monoclinic Ga2Ag2TeSe3 (C2, monoclinic) by HSE06 -> computed electronic band gap 1.36 eV
rhombohedral ZrUC2 (R-3m, rhombohedral), neutral C-site vacancy by r²SCAN -> vacancy-induced change in total magnetic moment 1.37 μ_B
orthorhombic Al2Mn3Ge (Cmmm, orthorhombic) by r²SCAN -> B0 104 GPa
monoclinic Bi16Al31IrSb16 (C2, monoclinic) by r²SCAN+rVV10 -> crystallographic density Dx 5.40 g/cm3, energy relative to competing phases 99 meV atom⁻¹, atomization energy per atom 3.33 eV per atom
monoclinic MoSnO2 (C2/m, monoclinic) by HSE06+D3 -> crystallographic density Dx 7.24 g/cm3, energy relative to competing phases 173 meV atom⁻¹
tetragonal Mo2ThSi2C (P4/mmm, tetragonal) by r²SCAN -> crystallographic density Dx 8.51 g/cm3, energy relative to competing phases -49 meV atom⁻¹, atomization energy per atom 6.24 eV per atom, density of states at the Fermi energy 0.41 per eV per atom
rhombohedral AlZn3Hf2 (R-3m, rhombohedral) by r²SCAN -> crystallographic density Dx 9.84 g/cm3, energy relative to competing phases 3 meV atom⁻¹, atomization energy per atom 3.81 eV per atom, density of states at the Fermi energy 0.51 per eV per atom
hexagonal W17PbSe36 (P-6m2, hexagonal) by r²SCAN+rVV10 -> B0 49 GPa
tetragonal TiGeSb (P4/nmm, tetragonal) by r²SCAN+rVV10 -> elastic shear modulus 89 GPa, modulus of elasticity 211 GPa
Ti5Te (C2/m), (201) surface by PBEsol -> specific surface energy 1.59 J m-2
Cu2HgGeTe3Se (Cm), (010) surface by r²SCAN+rVV10 -> specific surface energy 0.51 J m-2
orthorhombic In4Cu3Sr8N5 (Immm, orthorhombic) by r²SCAN+rVV10 -> formation energy per atom -0.66 eV per atom
tetragonal VHf4N4 (I4/m, tetragonal) by r²SCAN -> crystallographic density Dx 12.34 g/cm3, energy relative to competing phases 114 meV atom⁻¹, atomization energy per atom 7.10 eV per atom, density of states at the Fermi energy 0.30 per eV per atom
monoclinic Rb2SiS3(001) slab (C2/m, monoclinic) by r²SCAN+rVV10 -> specific surface energy 0.29 J m-2
Cs2PbO2 (P-1), gap: G0W0 by the Bethe-Salpeter equation (on r²SCAN's bands, from G0W0's gap) -> computed excitation energy of the lowest bright exciton (using the G0W0 quasiparticle gap) 3.16 eV
monoclinic V4Ba3O13(11-1) slab (C2/c, monoclinic) by r²SCAN -> ionization potential (semilocal DFT) 6.75 eV, E_vac − E_CBM (semilocal DFT) 3.37 eV
monoclinic MgAg2SiSe4(101) slab (Pc, monoclinic) by r²SCAN -> specific surface energy 0.36 J m-2
trigonal Ir3Si2 (P-3m1, trigonal), interstitial S by r²SCAN (remark: with one Si atom pushed out of its site, sensitive to the k-mesh, with the framework broken) -> binding energy of a single interstitial S atom -3.28 eV
orthorhombic NiBaO2 (Cmcm, orthorhombic) by r²SCAN+U -> volume per atom 15.7 Å³/atom [measured: volume 15.66 Å³/atom (diffraction)]
La24ThTi11O60 (Pm) by r²SCAN -> crystallographic density Dx 5.57 g/cm3, energy relative to competing phases 19 meV atom⁻¹, atomization energy per atom 7.03 eV per atom
orthorhombic IrZr (Cmcm, orthorhombic) by r²SCAN -> crystallographic density Dx 12.86 g/cm3, energy relative to competing phases -124 meV atom⁻¹, atomization energy per atom 7.36 eV per atom, density of states at the Fermi energy 0.33 per eV per atom
MoSi2-type CuHf2 (I4/mmm, tetragonal) by r²SCAN -> crystallographic density Dx 12.56 g/cm3, energy relative to competing phases -41 meV atom⁻¹, atomization energy per atom 5.69 eV per atom, density of states at the Fermi energy 0.47 per eV per atom
orthorhombic Zn6Rh5Mn (Immm, orthorhombic) by r²SCAN -> max. atomic moment 4.02 μ_B, μ0M 0.00 T, magnitude of the spin polarisation of the Fermi-level density of states 0.00 %, E(lowest non-FM order) − E(FM) -52 meV per magnetic atom
monoclinic Zn15CdO16 (Cm, monoclinic) by r²SCANh -> computed electronic band gap 2.01 eV